We ran DFT-PBEsol on Ta4AlC3 [P63/mmc] and found that its elastic constant C33 is 436 GPa, its elastic constant C44 is 152 GPa and its elastic constant C66 is 170 GPa. When NaMnF₃ [Pnma, orthorhombic] is calculated with PBE+U, the elastic constant C33 is 86.8 GPa, the elastic constant C44 is 21.3 GPa and the elastic constant C66 is 24.5 GPa. We ran r2SCAN0 on B20 CoSi and found that its elastic constant C33 is 348 GPa, its elastic constant C44 is 129 GPa and its elastic constant C66 is 129 GPa. In experiments on it, the C44 is 115.9 GPa (single crystal, 300 K). We ran vdW-DF3-opt2 on zinc-blende InP [F-43m] and found that its elastic constant C33 is 89.1 GPa, its elastic constant C44 is 41.1 GPa and its elastic constant C66 is 41.1 GPa. When it is measured, the C44 is 46 GPa.